DFT results

Q: What does an independent-particle absorption spectrum (PBE, shifted to HSE06's gap) give for Ba<sub>3</sub>Er<sub>4</sub>O<sub>9</sub> in R3 (gap: HSE06, wavelength: 589, thickness: 500) (remark: 4f levels left out)?
A: The calculated energy of the absorption threshold above the fundamental gap is 0.11 eV, the polarization anisotropy of the absorption onset is 0.26 eV, the linear absorption coefficient at a wavelength of 589 nm is 0.00 per μm, the photovoltaic efficiency limit for an absorber thickness of 500 nm is 0.0 %, the n(589 nm) is 2.01 and the Δn(589 nm) is 0.025.

Task: estimate the DFT (r2SCAN) result for NiSb<sub>6</sub>Ti<sub>2</sub> in I4/m.
Answer: largest atomic magnetic moment 0.48 μ_B, saturation magnetisation μ_0M_s 0.04 T, magnitude of the spin polarisation of the Fermi-level density of states 9 % and energy of the lowest non-ferromagnetic order relative to the ferromagnetic state 3 meV per magnetic atom

Q: What does DFT (PBE) give for CsFeP<sub>2</sub>Zn in P2<sub>1</sub>/c?
A: The cell volume per atom is 23.3 Å^3/atom.

Q: What does r2SCAN+rVV10 give for ScIrTe in F-43m?
A: The net magnetization is 0.00 μB/atom.

Q: What does DFT (r2SCAN) give for BaNi<sub>3</sub>O<sub>6</sub> in C2/m?
A: The net magnetization is 0.00 μB/atom.

Q: What does DFT (r2SCAN) give for CCl<sub>2</sub>Li<sub>6</sub> in Immm?
A: The density is 1.54 g cm⁻³, the energy relative to competing phases is 183 meV/atom and the cohesive energy E<sub>c</sub> is 2.94 eV per atom.

Task: estimate the DFT (r2SCAN) result for δ-MoN in P63mc.
Answer: cell volume per atom 10.0 Å^3/atom
As measured, MoN (P63mc) has a volume of 10.01 Å³/atom (diffraction).

Task: estimate the hybrid DFT (HSE06) result for F<sub>6</sub>NaNb in Fm-3m.
Answer: calculated minimum direct energy gap 7.78 eV, density 2.56 g cm⁻³ and energy relative to competing phases -77 meV/atom

Task: estimate the DFT (r2SCAN) result for Bi2Se3 in R-3c.
Answer: net magnetization 0.00 μB/atom

Task: estimate the hybrid DFT (HSE06) result for NaHF(BF4) in C2.
Answer: calculated band gap 9.97 eV

Q: What does the free ion's multiplets give for Cu<sub>2</sub>EuNi<sub>3</sub> in P6/mmm?
A: The effective magnetic moment of the free f ion at room temperature is 3.1 μ_B.

Task: estimate the r2SCAN+rVV10 result for AsCl<sub>6</sub>Cs<sub>3</sub> in Fm-3m.
Answer: density 3.16 g cm⁻³, energy relative to competing phases 91 meV/atom and cohesive energy E<sub>c</sub> 3.06 eV per atom

Q: What does hybrid DFT (HSE06) give for ClFPb in P4<sub>2</sub>/mmc?
A: The calculated minimum direct energy gap is 4.64 eV and the density is 6.06 g cm⁻³.
Measurements on ClFPb (P4/nmm) find a band gap of 5.2 eV (single crystal, reflection spectroscopy). Measurements on ClFPb (matlockite, P4/nmm) find a density of 7.12 g/cm³ (measured specific gravity).

Task: estimate the DFT (r2SCAN) result for Cu<sub>4</sub>O<sub>10</sub>Rh<sub>5</sub> in C2/m.
Answer: cell volume per atom 12.3 Å^3/atom

Q: What does r2SCAN+U give for OV in R-3m?
A: The density is 5.49 g cm⁻³ and the energy relative to competing phases is 27 meV/atom.
Experiment gives OV (rock salt, Fm-3m) a density of 5.55 g/cm³ (298.15 K, highly defective lattice, about 15% below X-ray density, pyknometry).

Task: estimate the DFT (PBE) result for GaPd<sub>7</sub> in P-6m2.
Answer: net magnetization 0.00 μB/atom

Q: What does DFT (PBE) give for LaRh<sub>2</sub>Sn<sub>2</sub> in P4/nmm?
A: The density is 8.70 g cm⁻³, the energy relative to competing phases is -27 meV/atom, the cohesive energy E<sub>c</sub> is 5.14 eV per atom and the D(E<sub>F</sub>) is 0.70 per eV per atom.

Q: What does r2SCAN+rVV10 give for NbO<sub>4</sub>RbTl<sub>2</sub> in Imm2?
A: The density is 6.19 g cm⁻³, the energy relative to competing phases is 54 meV/atom and the cohesive energy E<sub>c</sub> is 4.89 eV per atom.

Task: estimate the DFT (PBE) result for Re2TcC in P-3m1.
Answer: cell volume per atom 12.4 Å^3/atom

Task: estimate the hybrid DFT (HSE06) result for BaNd2MnS5 in I4/mcm (remark: 4f levels left out).
Answer: calculated band gap 2.08 eV

Q: What does r2SCAN+rVV10 give for IrSBr5 in Cc?
A: The net magnetization is 0.00 μB/atom.

Task: estimate the DFT (r2SCAN) result for AcBr<sub>3</sub> in P6<sub>3</sub>/m.
Answer: formation energy from the elements -2.40 eV per atom

Task: estimate the DFT (r2SCAN) result for As<sub>2</sub>Cu<sub>3</sub>Mn<sub>3</sub>N in P-62m.
Answer: formation energy from the elements -0.04 eV per atom

Task: estimate the optB86b-vdW result for AcCl<sub>2</sub>F in P6<sub>3</sub>/mmc.
Answer: calculated minimum vertical gap of the isolated monolayer minus its band gap 0.11 eV, IP of the freestanding monolayer 8.30 eV, vacuum level offset ΔE<sub>vac</sub> between the two sides of an isolated layer 0.00 eV, calculated bulk-to-monolayer band-gap widening 0.68 eV and net magnetic moment per unit area of a freestanding monolayer 0 μB per nm²

Task: estimate the DFT (r2SCAN) result for O<sub>7</sub>Pr<sub>2</sub>Sc<sub>2</sub>Sr in I4/mmm.
Answer: formation energy from the elements -3.60 eV per atom

Task: estimate the r2SCAN+rVV10 result for HgRb<sub>2</sub>Te<sub>2</sub> in Ibam.
Answer: density 5.08 g cm⁻³, energy relative to competing phases -36 meV/atom and cohesive energy E<sub>c</sub> 2.39 eV per atom

Task: estimate the r2SCAN+U+rVV10 result for Ag<sub>2</sub>I<sub>4</sub>Mn in I-42m.
Answer: density 5.12 g cm⁻³ and energy relative to competing phases 35 meV/atom

Task: estimate the DFT (r2SCAN) result for Nd<sub>3</sub>O<sub>6</sub>Tm in P3m1 (remark: 4f moments left out).
Answer: net magnetization 0.00 μB/atom

Task: estimate the DFT (PBE) result for Si<sub>2</sub>Zr in Pnma.
Answer: cell volume per atom 17.0 Å^3/atom
When Si2Zr (Cmcm) is measured, the volume is 16.79 Å³/atom (diffraction).

Q: What does DFT (PBE) give for Ba<sub>2</sub>Lu<sub>2</sub>O<sub>4</sub>Te in P2<sub>1</sub>/c?
A: The cell volume per atom is 22.4 Å^3/atom.

Task: estimate the DFT (r2SCAN) result for Ga<sub>4</sub>SSe<sub>3</sub> in P3m1.
Answer: density 4.57 g cm⁻³, energy relative to competing phases 8 meV/atom and cohesive energy E<sub>c</sub> 3.44 eV per atom

Q: What does r2SCAN+U+rVV10 give for F<sub>12</sub>MnSb<sub>2</sub> in P-1?
A: The density is 4.38 g cm⁻³ and the energy relative to competing phases is -62 meV/atom.